DFT results

Task: estimate the r2SCAN+D3(BJ)-ATM result for perovskite potassium magnesium fluoride (space group Pm-3m).
Answer: lowest ω_opt(Γ) (< 0 if imaginary) 164.4 cm⁻¹, average high-frequency dielectric constant 2.030, static refractive index n(0) averaged over directions 1.425 and optical birefringence (extraordinary minus ordinary) 0.000
In the lab, it shows an electronic permittivity of 1.85 (single crystal, infrared reflectivity at room temperature) and a refractive index of 1.404 (at 632.8 nm).

Task: estimate the AM05 result for a 2D sheet of magnesium bromide (MgBr2).
Answer: lowest ω_opt(Γ) (< 0 if imaginary) 91.02 cm⁻¹